| formula | symmetry | system | method | calculated bandgap [eV] | measured |
|---|---|---|---|---|---|
| rhombohedral NaF2H | R-3m | - | HSE06@PBE | 9.15 | - |
| tetragonal Cd2GeS4 | I-42m | - | PBEsol | 1.90 | - |
| orthorhombic Rb3AgH4 | Imm2 | - | LDA | 1.92 | - |
| L12 titanium trialuminide | - | - | HSE03 | 0.00 | TiAl3 (phase not stated): band gap 0 eV (metallic, no gap) |
| hexagonal CaAuBi | P63/mmc | at 4 GPa | WC | 0.00 | - |
| rhombohedral Fe3Co2Al3 | R3m | at 9 GPa | PBEsol | 0.00 | - |
| ZnAl2Se4 | R-3m | +3% biaxial strain in the (0001) plane, other dimensions held | DD-r2SCANH | 2.18 | unstrained ZnAl2Se4 (I-4): band gap 3.52 eV (13 K, optical energy gap) |
| trigonal GaAl2Sb3 | P3m1 | - | HSE06 | 1.32 | - |
| orthorhombic FeWO4Cl | Pmmn | ↑↑↓↓ | HSE06 | 3.48 | - |
| cubic xenon | Fm-3m | - | TASK | 10.04 | Xe (solid): band gap 9.3 eV (direct) |
| tetragonal RaCrS2 | P4/nmm | ↑↓↑↓ spin stacking of (110) planes | HSE06 | 1.70 | - |
| Nb5WCo4 | P4/mmm | +0.75% uniaxial strain along [001] | optB86b-vdW | 0.00 | - |
| K4Cu2AsSb | Amm2 | -3% uniaxial strain along [100], other dimensions held | HSE06 | 1.82 | - |
| TiAl2 | I41/amd | -1.6% biaxial strain in the (100) plane | r²SCAN | 0.00 | - |
| triclinic AgSb2Br12 | P-1 | - | HISS | 0.00 | - |
| triclinic SrAg2SnS3Se | P1 | - | PBEsol | 0.00 | - |
| trigonal BaSn2Te3 | P-3m1 | +1.2% uniaxial deformation along [0001] | HSE06 | 0.99 | - |
| Ag12Ga3Au | Fmm2 | - | PBEsol | 0.00 | - |
| orthorhombic arsenic trihydride | Ama2 | - | HSE06+D3(BJ) | 4.39 | - |
| orthorhombic RbPaF6 | Cmme | at 2.5 GPa | r²SCAN | 4.58 | - |
| tetragonal WRu4Al3 | I4/mmm | - | HSE06 | 0.00 | - |
| rhombohedral Zn4Pb3Se3Te4 | R3m | - | vdW-DF-C09 | 0.00 | - |
| tetragonal Hg4ZnSeTe4 | I-4m2 | - | r2SCANh | 0.27 | - |
| Ti6Fe5Al | Immm | - | LDA | 0.00 | - |